{"compound": "LaBa2NbO6", "space_group": "Amm2", "system": "on the lattice of LaPb2NbO6", "method": "HSE06@PBE", "calculated energy band gap [eV]": 4.60}
{"compound": "rock-salt ScS", "space_group": "Fm-3m", "system": "+0.75% biaxial strain in the (110) plane", "method": "DFT-PBEsol", "calculated energy band gap [eV]": 0.00, "experimental value": "unstrained ScS (Fm-3m): band gap 0 eV (metallic, no gap)"}
{"compound": "tetragonal TiO2", "space_group": "P4_2/nmc, No. 137", "system": "fixed ZrO2 cell", "method": "GW (G0W0 from PBE)", "calculated energy band gap [eV]": 2.72, "experimental value": "TiO2 (TiO2(B)): band gap 3.0 eV (n-type)"}
{"compound": "tetragonal ZrO2", "system": "uniaxial strain ε = -2.4% along [001]", "method": "HSE06@PBE", "calculated energy band gap [eV]": 5.82, "experimental value": "unstrained ZrO2 (tetragonal, P42/nmc): band gap 5.8 eV"}